At the r²SCAN level, hafnium palladium silicide (Hf₂PdSi₂) [C2/m, no. 12] shows a cell volume per atom of 16.6 Å3/atom. According to r²SCAN, Li2Sc2Ti3RuO12 [P1] has a cell volume per atom of 10.3 Å3/atom. According to HSE, InAl₄As₂Sb₃ [Cm, no. 8] has a cell volume per atom of 27.5 Å3/atom. According to r²SCAN, strontium indium oxide (SrIn₂O₄) [P2₁/m, no. 11] has a cell volume per atom of 14.8 Å3/atom. Experimentally, SrIn2O4 (Pnma) has a volume of 13.10 Å³/atom (diffraction). According to r2SCAN+D3(BJ), pseudobrookite-type Sc₂TiO₅ has a cell volume per atom of 12.4 Å3/atom. According to PET-MAD-S 1.6 (machine-learned potential), SrPd₂Al intermetallic [Pmmn, no. 59] has a cell volume per atom of 22.1 Å3/atom. At the GGA-PBEsol level, Hf₄Pd₂Ag₅Au intermetallic [I4mm, no. 107] shows a cell volume per atom of 17.5 Å3/atom. According to rVV10, PbGe₃Se₄ [Pm, no. 6] has a cell volume per atom of 27.4 Å3/atom. According to LDA, Sr₂CaP₂O₈ [R3̄m, no. 166] has a cell volume per atom of 11.7 Å3/atom. At the vdW-DF2 level, Cr₂Ga₂SeS₅ [Cm, no. 8] shows a cell volume per atom of 21.9 Å3/atom. At the GGA-PBEsol level, K₂LiBP₂ [C2/m, no. 12] shows a cell volume per atom of 23.8 Å3/atom. According to GGA-PBEsol, scandium indium selenide (Sc₂InSe) [P6₃/mmc, no. 194] has a cell volume per atom of 21.8 Å3/atom. At the rev-vdW-DF2 level, CaGe₂P₂ [C2/m, no. 12] shows a cell volume per atom of 20.8 Å3/atom. According to MACE-MPA-0 (machine-learned potential), tin germanide (SnGe) [C2/m, no. 12] has a cell volume per atom of 23.7 Å3/atom. According to SevenNet-l3i5 (machine-learned potential), Ta₈Ni intermetallic [I4/mmm, no. 139] has a cell volume per atom of 17.6 Å3/atom. According to GGA-PBEsol, hafnium zirconium oxide (HfZrO₄) [P4/nbm, no. 125] has a cell volume per atom of 10.9 Å3/atom.